First-principles data

Nb2Ta (space group I4/mmm)
functional: isotropic Eliashberg theory in PBEsol
isotropic Eliashberg Tc: 11.0 K

Zn2SiO4 (space group I-42m)
functional: r²SCAN
mean atomic volume: 12.3 Å^3/atom
observed: Zn2SiO4 (R-3): volume 12.52 Å³/atom (diffraction)

Th2Au (space group I4/mcm)
functional: r²SCAN
mean atomic volume: 28.0 Å^3/atom
observed: volume 27.79 Å³/atom (diffraction)

Ag2Br6Sn (space group P-31m)
functional: r2SCAN+rVV10
mean atomic volume: 27.6 Å^3/atom